First-principles data

ordered Mg2Sn0.5Ge0.5 [P4/mmm, tetragonal] / PET-OMAD-S (machine-learned potential) / polycrystalline transverse sound velocity: 2.881 km s⁻¹ / Θ_D (elastic): 332.2 K
fluorite-type PtSn2 / PBEsol / bulk modulus: 108 GPa
MgAl2Se4 [Fd-3m, cubic] / PBEsol / E_f: -1.0 eV per atom
CaGaSiH [P3m1, trigonal], +1.5% biaxial strain in the (0001) plane / PBEsol / bulk modulus: 53 GPa
LiGaSi [F-43m, cubic] / AM05 / atomic volume: 17 Å^3/atom; vs lab value: volume 18.83 Å³/atom (diffraction)
AlAs (aluminum arsenide), +1% uniaxial strain along [001], other dimensions held / PBE+D3(BJ) (remark: doubtful) / average electron effective mass: 0.32 m_0; vs lab value: unstrained AlAs (F-43m): electron mass 0.71 m_e (low temperature)
cristobalite-type BPO4 [I-4], -1.5% biaxial strain in the (100) plane / PBEsol / unit-cell edge length c: 6.574 Å / volumetric mass density: 2.829 g/cm3 / ⟨d_NN⟩: 1.476 Å / shortest O–X distance (X in the first shell): 1.461 Å / maximum first-shell O–neighbour separation r_max: 1.540 Å / out-of-plane strain ε_⊥ for the (100) orientation: 0.115 %; vs lab value: BPO4 (tetragonal, I-4): density 2.804 g/cm³ (X-ray density, grown by chemical transport); unstrained BPO4 (I-4): a = 4.345, c = 6.641 Å (powder, 295 K, X-ray diffraction)
LiMgAgSn [F-43m] / PET-OMAD-S (machine-learned potential) (remark: without LO-TO splitting) / highest phonon wavenumber at q = 0 (without LO–TO splitting): 298 1/cm